| compound | symmetry | case | theory | remark | result | measured |
|---|---|---|---|---|---|---|
| PtNi2CuCo4 | P4mm | - | vdW-DF-cx | - | net magnetic moment 1.0 μB/atom | - |
| BaSrSbCl | R3m, no. 160 | - | DFT-r2SCAN | - | mean electron effective mass 0.45 m_e | - |
| ordered Sr₀.₇₅Ca₀.₂₅Ag₂ | C2, no. 5 | under an applied pressure of 1 GPa | BEEF-vdW | - | density of states within about 0.4 eV of the Fermi level 0.393 states/eV per atom | - |
| Lu₆MnAs₂ | P6̄2m, no. 189 | - | DFT-r2SCAN | - | density 9.910 g/cm³; mean distance to the nearest neighbour 2.933 Å; lattice constant a 7.623 Å; lattice constant c 4.178 Å; mean distance from the Lu site to its first shell of neighbours 3.233 Å | - |
| CsAuSe₂ | P4/mbm, no. 127 | under an applied pressure of 1.5 GPa | DFT-HSE06 | - | lattice constant a 8.188 Å; lattice constant c 3.727 Å; density 6.485 g/cm³; mean distance to the nearest neighbour 2.773 Å; shortest distance from Au to its first shell of neighbours 2.475 Å; longest distance from Au to its first shell of neighbours 2.475 Å | - |
| W₅Sn | Cmmm, no. 65 | - | AM05 | - | density of states within about 0.2 eV of the Fermi level 0.767 states/eV per atom | - |
| La₂TiZnAs₂O₂ | P4̄m2, no. 115 | [100] axis strained uniaxially by +0.75% | DFT-HSE06 | - | density of states within about 0.2 eV of the Fermi level 0.349 states/eV per atom; energy relative to the unstrained cell 0.402 meV/atom; uniaxial stress, positive in tension 0.959 GPa | - |
| TiW₂Mn | P4/nmm, no. 129 | +2.4% biaxial strain in (001), no Poisson relaxation | LAK | - | density of states within about 0.2 eV of the Fermi level 0.535 states/eV per atom; energy relative to the unstrained cell 29.78 meV/atom; mean in-plane stress, positive in tension 12.54 GPa | - |
| URuSn₅ | P4/mmm, no. 123 | - | MACE-MPA-0 (machine-learned potential) | - | lowest optical phonon at the zone centre (negative if imaginary) 70.57 cm⁻¹ | - |
| C₁₂H₁₂Cl₄N₂Ni | P1̄, no. 2 | - | HISS | - | computed smallest direct gap 3.007 eV | - |
| SrFeN₂ | Cmce, no. 64 | - | DFT-r2SCAN | - | computed band gap 0.0 eV | - |
| GeH₃BrClF | Pnma, no. 62 | - | PET-MAD-S 1.6+D3(BJ) (machine-learned potential) | without LO-TO splitting | highest zone-center phonon frequency 2212 cm-1 | - |
| In3GaAs4 | R-3m | - | MACE-MPA-0 (machine-learned potential) | - | volume 22 Å³/atom | - |
| CO₂ | P4₂/mnm, no. 136 | P41212 starting geometry | MACE-MPA-0+D3(BJ) (machine-learned potential) | doubtful: it relaxed to a cell whose proportions differ from the given one's by over 8% | volume 17 Å³/atom | CO2 (Pa-3): volume = 14.82 Å³/atom (150 K, diffraction) |
| C4H20B4Cl2N2O6 | P-1 | at 3 GPa | HSE06+D3(BJ) | - | computed band gap 5.2 eV | - |
| ordered Cd₀.₅Hg₀.₅Se | P4/mmm, no. 123 | at the lattice parameters of CdHgS₂ | DFT (LDA) | - | elastic constant C13 80.76 GPa; elastic constant C33 279.4 GPa; elastic constant C44 22.56 GPa; Poisson's ratio (Hill average) 0.367; longitudinal speed of sound in a polycrystal 4.523 km/s; transverse speed of sound in a polycrystal 2.075 km/s | - |